[PBEsol+D3(BJ)] Tl2O (R-3m), sheet, 1 layer: harmonic average of the effective mass of holes over crystal directions = 0.195 m0
[RPBE] WSSe (P3̄m1, trigonal), two-dimensional structure, 3 layers (remark: doubtful): E_vac − E_VBM = 4.36 eV
[DFT (PBE)] GaAl₃Sb₄ (R3m, rhombohedral), (112̄0) face, 11.0 Å film: mean nearest-neighbor separation = 2.681 Å, distance between the top and bottom atomic planes of the slab = 9.347 Å, min. internuclear distance = 2.659 Å
[DFT (PBEsol)] griceite (lithium fluoride): lattice parameter a = 4.008 Å, ρ_calc = 2.676 g/cm3, mean nearest-neighbor separation = 2.004 Å, average distance from Li to its 6 nearest neighbors = 2.004 Å; vs experiment: a = 4.026 Å, density = 2.64 g/cm³ (cubic, 298 K)
[DFT (PBEsol)] V₃GeN (Cmcm, orthorhombic), C at the N position (C_N), 1 in 6: substitution energy = 1.43 eV
[vdW-DF-cx] PtSeS (P3m1, trigonal), neutral S-on-Se antisite defect (S_Se) (site 2 of 3), 36-atom cell: electronic density of states near the Fermi level (within about 0.4 eV) = 0.126 states/eV per atom
[PET-OMat-S (machine-learned potential)] MgZn₂Te₃ (P4̄m2, tetragonal), neutral vacancy on the Zn sublattice (V_Zn) (site 2 of 2), 24-atom cell, from the pure elements: formation energy = 2.31 eV
[DFT (PBE)] TiPd₂Ag (Pmmn, orthorhombic), (100) face, 6.9 Å film: electronic density of states near the Fermi level (within about 0.2 eV) = 0.608 states/eV per atom
[PBE0@PBE] portlandite (CaH₂O₂), two-dimensional structure, 3 layers: calculated minimum direct energy gap = 6.065 eV
[DFT-LDA] Ge₂Y₂Te₅ (P3̄m1, trigonal), neutral native Y interstitial (Yᵢ), 36-atom cell: calculated HOMO-LUMO energy gap ΔEHL = 0.000 eV
[r2SCAN meta-GGA] MgSiN₂ (magnesium silicon nitride) (R3̄m, rhombohedral) (remark: doubtful): heat of formation = -1.13 eV per atom
[DFT (PBEsol)] In2AlAs2Sb (P3m1), Ge substituting for Sb, 1 in 4 (remark: doubtful: the moment doesn't fit the electron count, so bands are partly filled on this k-mesh): total magnetization of the cell = 0.609 μB, largest local magnetic moment (spin contribution) = 0.078 μB
[DFT-LDA] wurtzite boron phosphide, (112̄0) face, 7.9 Å film: mean nearest-neighbor separation = 1.891 Å, distance between the top and bottom atomic planes of the slab = 6.443 Å, min. internuclear distance = 1.844 Å
[HSEsol] BiSbS₃, two-dimensional structure: E_vac − E_CBM = 5.04 eV
[DFT (PBEsol)] NiRu₃Al₄ (Im3̄m, cubic) (remark: doubtful): electronic density of states near the Fermi level (within about 0.4 eV) = 0.535 states/eV per atom
[WC] W₃MoN₄ (P3m1, trigonal), neutral vacancy on the W sublattice (V_W) (site 3 of 3), 32-atom cell: electronic density of states near the Fermi level (within about 0.4 eV) = 0.602 states/eV per atom
[r²SCAN+rVV10] Li3TlTe3 (Pm-3m), Mg substituting for Tl, 1 in 8 (remark: doubtful): substitution energy = -1.19 eV
[DFT (PBEsol)] IrPtGeSi (Pmn21), (100) surface, 3.6 Å film: work function Φ = 4.76 eV
[DFT (PBEsol)] Pt₂Pd₄GeSi₂ (Amm2, orthorhombic), (110) face, 5.2 Å film (remark: doubtful: it includes the strain energy of another functional's geometry): specific surface energy = 1.78 J/m²
[PBE+D3(BJ)] Sn₂PtS₆ (P3̄m1, trigonal), neutral Sn-on-Pt antisite defect (Sn_Pt), 36-atom cell, from the pure elements: formation energy = -0.40 eV
[DFT (PBE)] Fe₃Ni₂₀B₆ (Fm3̄m, cubic), Pt at the Ni position (Pt_Ni) (3-fold site), 1 in 20: substitution energy = 0.06 eV
[DFT (PBE)] SnGe₄Si (P3m1, trigonal), (112̄0) face, 6.2 Å film, hydrogen-capped: calculated bandgap energy = 1.15 eV
[MACE-MPA-0 (machine-learned potential)] BaSrTiNbO₆ (Pmmm, orthorhombic): isotropic aggregate VS = 3.889 km/s, elastic-constant Debye temperature TD = 543.0 K
[PET-OMAD-S+D3(BJ) (machine-learned potential)] W₃MoS₈ (Imm2, orthorhombic), neutral S-on-W antisite defect (S_W) (site 2 of 2), 24-atom cell, from the pure elements: formation energy = 5.22 eV
[r2SCAN meta-GGA] ThFePb (P6̄2m, hexagonal): ρ_calc = 11.71 g/cm3, mean nearest-neighbor separation = 2.950 Å, lattice parameter a = 7.690 Å, cell parameter along the c axis = 4.111 Å, average distance from Fe to its 9 nearest neighbors = 3.008 Å
[PBEsol+D3(BJ)] hcp sodium, (0001) face, 12.4 Å film: electronic density of states near the Fermi level (within about 0.2 eV) = 0.480 states/eV per atom
[DFT (PBEsol)] Zr₃TiSe₈, two-dimensional structure (remark: doubtful: the cell and its end members may not have kept one structure): mixing energy relative to isostructural TiSe₂ and ZrSe₂ sheets = 15.51 meV atom⁻¹
[HSE06 hybrid DFT] Al₈As₇Bi (Pmm2, orthorhombic), neutral Al-on-As antisite defect (Al_As) (site 3 of 5), 32-atom cell (remark: doubtful): total magnetization of the cell = 0.000 μB
[r2SCAN meta-GGA] Al₃S₄ (Fd3̄m, cubic), neutral vacancy on the Al sublattice (V_Al) (6-fold site), 56-atom cell: electronic density of states near the Fermi level (within about 0.4 eV) = 0.155 states/eV per atom
[HSE06+D3(BJ)] rocksalt strontium telluride (Fm3̄m, cubic), (110) face, 9.5 Å film: E_vac − E_CBM = 2.25 eV; vs experiment: SrTe (Fm-3m): electron affinity = 2.4 eV (temperature dependence of conductivity and thermionic emission)
[DFT (PBE)] TiO₂ (titanium dioxide) (Pnma, orthorhombic), (001) face, 18.0 Å film: E_vac − E_VBM = 6.61 eV; vs experiment: TiO2 (P42/mnm): ionisation energy = 7.36 eV (single crystal, (001) face, photoelectron spectroscopy)
[DFT (PBEsol)] Cs₃CuO (P6₃/mmc, hexagonal), Cl at the O position (Cl_O), 1 in 6 (remark: doubtful): total magnetization of the cell = 0.172 μB, largest local magnetic moment (spin contribution) = 0.004 μB